First-principles data

When VFe2Pd6 in Fmmm, orthorhombic (-2% uniaxial strain along [001]) is calculated with PBEsol (remark: doubtful), the distance from Pd to its farthest first-shell neighbor is 2.837 Å and the strain averaged over the two transverse directions is 0.779 %.

We ran HSE12s on PdAl2 in Fm-3m, cubic (-1.5% biaxial strain in the (110) plane, other dimensions held) and found that its density of electronic states g(E) within roughly 0.2 eV on either side of the Fermi level is 0.323 states/eV per atom, its average vF is 12.48 10⁵ m/s, its strain energy Es is 6.796 meV/atom and its mean in-plane stress (negative in compression) is -4.380 GPa.

When Cd2Zn2Se3Te in C2 is calculated with PBEsol, the volume per atom is 26.5 A^3/atom.

When BaEu2Cu6Al3 in C2/m, monoclinic (+3.6% biaxial strain in the (010) plane) is calculated with PBEsol, the magnetization M is 1.18 μB/atom.

We ran HSE06+D3 on C8H18N2Se4 in C2/m, monoclinic (on the lattice of C8H18N2S4) and found that its average nearest-neighbour interatomic distance is 1.199 Å and its mean radius of the first coordination shell around the selenium site is 1.818 Å.

When Co2AgCu in P4mm is calculated with PBEsol+DMFT, the maximum dynamically screened moment of a d shell in the paramagnetic state is 1.041 Bohr magnetons, the maximum instantaneous local moment of a d shell is 1.671 Bohr magnetons and the ratio of the quasiparticle effective mass to the band mass is 2.952.

We ran TASK on AgAlS2 in P3m1 (-1% uniaxial strain along [11-20]) and found that its theoretical minimum vertical band gap is 3.143 eV. Experiment gives unstrained AgAlS2 (I-42d) a band gap of 3.13 eV (single crystal, room-temperature gap).

We ran r2SCAN on CaIrInSn in Cmc21 (at 2 GPa) and found that its B0 is 92 GPa.

We ran HSE06 on Cu3AgZn2Si2Te8 in C2, monoclinic and found that its theoretical energy band gap is 1.02 eV.

We ran r2SCAN on MgCrF5 in C2/c, monoclinic and found that its directionally averaged hole effective mass (harmonic mean) is 4.678 mₑ and its maximum site-projected spin moment is 2.842 Bohr magnetons.

When RbNaGeF6 in P312, trigonal is calculated with PBEsol, the theoretical density is 3.140 g/cm^3, the average nearest-neighbour interatomic distance is 1.983 Å, the a is 5.632 Å, the cell parameter along the c axis is 5.680 Å and the average distance from the Na site to its 6 nearest neighbors is 2.303 Å.

When Sc5Pt4Sn in P4/mmm is calculated with PET-OMat-S (machine-learned potential), the B0 is 106 GPa.

When Ti2FeCu in P4/mmm, tetragonal is calculated with PBEsol+DMFT, the maximum dynamically screened moment of a d shell in the paramagnetic state is 0.213 Bohr magnetons, the maximum instantaneous local moment of a d shell is 1.704 Bohr magnetons and the ratio of the quasiparticle effective mass to the band mass is 1.204.

We ran PBEsol on Ba2CoAuN in P4/mmm, tetragonal (+1% biaxial strain in the (001) plane) and found that its volume per atom is 22.8 A^3/atom.

We ran rVV10 on C4H5BrN2O in P-1, triclinic and found that its volume per atom is 10.8 A^3/atom. Experiment gives it a volume of 11.53 Å³/atom (293 K, diffraction).

We ran PET-OMAD-S (machine-learned potential) on ZrAuSn in P63mc and found that its θD from elastic constants is 249.5 K.